[DFT-PBEsol] SnSi4CGe4 (R3m): DOS near E_F (about ±0.2 eV) = 0.127 states/eV per atom
[revPBE] Co3Pt3Ni2 (R3m): DOS near E_F (about ±0.2 eV) = 1.215 states/eV per atom, spin polarization around the Fermi energy = -67.99 %, highest spin magnetic moment among all atomic sites = 1.952 Bohr magnetons
[WC] TiTaCoAl3 (Amm2), +2.25% biaxial strain in the (010) plane: DOS near E_F (about ±0.2 eV) = 0.489 states/eV per atom
[DFT (r2SCAN)] FeAuSi2 (Pmn21): DOS near E_F (about ±0.2 eV) = 0.216 states/eV per atom, spin polarization around the Fermi energy = 46.14 %, highest spin magnetic moment among all atomic sites = 1.361 Bohr magnetons
[DFT-PBE] Sr2CrReO6 (Fm-3m), +2.4% biaxial strain in the (110) plane, other dimensions held (remark: doubtful): DOS near E_F (about ±0.2 eV) = 0.578 states/eV per atom
[WC] Cu3Co (Fm-3m), with the lattice vectors of Cu3Al: DOS near E_F (about ±0.2 eV) = 1.499 states/eV per atom, mean carrier speed at the Fermi energy = 1.805 10⁵ m/s, spin polarization around the Fermi energy = -76.50 %, highest spin magnetic moment among all atomic sites = 1.583 Bohr magnetons
[GFN1-xTB (tight binding)] SiGe (P63/mmc): DOS near E_F (about ±0.2 eV) = 0.468 states/eV per atom, mean carrier speed at the Fermi energy = 6.437 10⁵ m/s, relative energy vs. the Pmm2 polymorph = 373.2 meV atom⁻¹
[DFT-PBEsol] TiTaNi2Si4 (P2/m): DOS near E_F (about ±0.2 eV) = 0.525 states/eV per atom
[GFN1-xTB (tight binding)] SnSi3C2Ge2 (Cmm2), external pressure of 2.5 GPa: DOS near E_F (about ±0.2 eV) = 0.260 states/eV per atom
[rSCAN] LiPd2Pb (Fm-3m): DOS near E_F (about ±0.2 eV) = 0.403 states/eV per atom, mean carrier speed at the Fermi energy = 8.425 10⁵ m/s
[DFT (r2SCAN)] copper: DOS near E_F (about ±0.2 eV) = 0.286 states/eV per atom, mean carrier speed at the Fermi energy = 11.39 10⁵ m/s, G_H = 57.44 GPa, Young's modulus E in the Hill approximation = 154.2 GPa, single-crystal elastic constant C11 = 200.7 GPa, single-crystal elastic constant C12 = 143.7 GPa; vs observed: shear modulus 48.3 GPa (fcc), Young's modulus 120 GPa (hard drawn), C11 169 GPa (fcc), C12 122 GPa (cubic, single crystal, 298 K, adiabatic)
[LAK] Hf3ZrCN3 (Pmm2), -3% biaxial strain parallel to (001): DOS near E_F (about ±0.2 eV) = 0.249 states/eV per atom
[PBE+D3] Ag2SeS (R-3m): DOS near E_F (about ±0.2 eV) = 0.518 states/eV per atom, mean carrier speed at the Fermi energy = 6.927 10⁵ m/s
[GFN1-xTB (tight binding)] SnGe7Si2 (R3m), +2% biaxial strain parallel to (0001): DOS near E_F (about ±0.2 eV) = 0.048 states/eV per atom
[vdW-DF-cx] BaTaInSi2 (Cmmm): DOS near E_F (about ±0.2 eV) = 0.715 states/eV per atom
[DFT-PBE] FePd3Co3Al (P-4m2): DOS near E_F (about ±0.2 eV) = 0.887 states/eV per atom, spin polarization around the Fermi energy = -57.16 %, highest spin magnetic moment among all atomic sites = 3.033 Bohr magnetons
[DFT-PBEsol] Cu2In3 (C2/m): DOS near E_F (about ±0.2 eV) = 0.358 states/eV per atom
[revTPSS] ZrNiGe2 (Pmc21): DOS near E_F (about ±0.2 eV) = 0.550 states/eV per atom
[DFT-PBEsol] Ge3Si3C2 (P3m1): DOS near E_F (about ±0.2 eV) = 0.284 states/eV per atom
[DFT-PBE] Co2PtSi6 (P-3m1), with the lattice vectors of Co2NiSi6: DOS near E_F (about ±0.2 eV) = 0.227 states/eV per atom
[RPBE] nickel (Im-3m): DOS near E_F (about ±0.2 eV) = 1.717 states/eV per atom, mean carrier speed at the Fermi energy = 2.579 10⁵ m/s, spin polarization around the Fermi energy = -72.41 %, highest spin magnetic moment among all atomic sites = 0.624 Bohr magnetons; vs observed: Ni (Fm-3m): ordered moment 0.62 μB (for Ni, neutron scattering)
[optB88-vdW] HfSeTe (P3m1): DOS near E_F (about ±0.2 eV) = 0.197 states/eV per atom
[DFT (r2SCAN)] CoNiPbS4 (Cm): DOS near E_F (about ±0.2 eV) = 0.485 states/eV per atom
[RPBE] NbCrSe2 (P-6m2) (remark: not the ground state): DOS near E_F (about ±0.2 eV) = 0.381 states/eV per atom, mean carrier speed at the Fermi energy = 3.535 10⁵ m/s, spin polarization around the Fermi energy = 36.76 %, highest spin magnetic moment among all atomic sites = 3.695 Bohr magnetons
[optB88-vdW] ZrMoC2 (R-3m), -3.6% [0001] uniaxial strain: DOS near E_F (about ±0.2 eV) = 0.366 states/eV per atom, mean carrier speed at the Fermi energy = 4.680 10⁵ m/s, strain-induced change in total energy = 20.68 meV atom⁻¹, uniaxial stress (+ tensile, − compressive) = -15.92 GPa
[DFT-PBEsol] platinum dibismuthide (P-3m1), initial space group C2/m: DOS near E_F (about ±0.2 eV) = 0.613 states/eV per atom, relative energy vs. the Pa-3 polymorph = 44.76 meV atom⁻¹
[DFT-PBE] CaLaPd4Ge4 (C2/m): DOS near E_F (about ±0.2 eV) = 0.546 states/eV per atom
[DFT (r2SCAN)] CSi3 (R3m), -1.2% biaxial strain parallel to (0001): DOS near E_F (about ±0.2 eV) = 0.186 states/eV per atom, mean carrier speed at the Fermi energy = 7.367 10⁵ m/s
[LAK] Ni2GeSi (Pmc21): DOS near E_F (about ±0.2 eV) = 0.264 states/eV per atom
[revPBE] Nb2HfSi6 (C222), with the lattice vectors of Nb2VSi6: DOS near E_F (about ±0.2 eV) = 0.222 states/eV per atom
[DFT-PBE] beta-nickel monoaluminide: DOS near E_F (about ±0.2 eV) = 0.422 states/eV per atom, mean carrier speed at the Fermi energy = 7.313 10⁵ m/s, Drude plasma energy ħω_p averaged over directions = 7.227 eV, ρ × λ (directional average) = 7.251 10⁻¹⁶ Ω m²
[PBE+D3(BJ)] Ti2CS2 (I4/mmm), at 6 GPa (remark: doubtful): DOS near E_F (about ±0.2 eV) = 0.288 states/eV per atom